Calculated properties

- Ca4As2ClI in R-3m, R-3m order with 40% unlike pairs: DFT (PBEsol) mean atomic volume 28 Å^3/atom
- Ca3YNP2 in Immm, +1.5% uniaxial strain along [001]: DFT (r2SCAN) mean atomic volume 23 Å^3/atom
- intermetallic Ni3In2 in Fddd: DFT (PBEsol) mean atomic volume 15 Å^3/atom
- Pb3WO6 in Fm-3m, at 3 GPa: PET-MAD-S 1.6 (machine-learned potential) mean atomic volume 15 Å^3/atom
- Sn6Ge5Si in P3m1: SevenNet-l3i5 (machine-learned potential) mean atomic volume 29 Å^3/atom
- ZrMnGe (zirconium manganese germanide) in P-62m, spins parallel: DFT-LDA (remark: doubtful: it relaxed to a cell whose proportions differ from the given one's by over 8%) mean atomic volume 15 Å^3/atom
- Sn2Pb11Si (tin lead silicide) in R3m: PET-MAD-S 1.6 (machine-learned potential) mean atomic volume 39 Å^3/atom
- intermetallic Ti2IrAl5 in C2/m: DFT (r2SCAN) mean atomic volume 15 Å^3/atom
- Nb2WCo4Ag in Pmmm: DFT (r2SCAN) mean atomic volume 13 Å^3/atom
- FeCo3Zn4 in P4/mmm: DFT (PBEsol) mean atomic volume 12 Å^3/atom
- P (phosphorus) in Pm-3m: rVV10 mean atomic volume 15 Å^3/atom; vs expt.: P (Cmce): volume 19.03 Å³/atom (293 K, diffraction)
- full-Heusler MnCo2Al: PET-OMat-S (machine-learned potential) mean atomic volume 11 Å^3/atom
- PtNb2S6 (platinum niobium sulfide) in C2/m, -1.2% biaxial strain in the (001) plane: r2SCAN+D3(BJ) mean atomic volume 19 Å^3/atom
- intermetallic MoPd4 in I4/m: MEAM (force field) mean atomic volume 15 Å^3/atom
- cristobalite-type germania in P41212, +0.8% biaxial strain in the (100) plane: DFT (r2SCAN) mean atomic volume 15 Å^3/atom; vs expt.: unstrained GeO2 (P42/mnm): volume 9.22 Å³/atom (diffraction)
- Ca2SrCuO4 (calcium strontium copper oxide) in Cmmm: DFT (r2SCAN) mean atomic volume 14 Å^3/atom
- Pt2Ru2GeSi3 in Pm: MACE-MPA-0 (machine-learned potential) mean atomic volume 15 Å^3/atom
- intermetallic BaAu2AlSn in P4/nmm, at 2 GPa: DFT (PBEsol) mean atomic volume 23 Å^3/atom
- face-centered cubic argon: rVV10 mean atomic volume 35 Å^3/atom
- IrAgCu2Al4 in P3m1, -1.6% uniaxial strain along [0001]: DFT (r2SCAN) mean atomic volume 15 Å^3/atom
- PdNi5B2 in Immm: MACE-MPA-0 (machine-learned potential) mean atomic volume 10 Å^3/atom
- chalcopyrite CdGeAs2 in I-42d: DFT (r2SCAN) mean atomic volume 25 Å^3/atom
- Ca6Si2NF in Fm-3m: PBEsol+U mean atomic volume 21 Å^3/atom
- Zr4VC3N2 in R-3m: PET-OMAD-S (machine-learned potential) mean atomic volume 12 Å^3/atom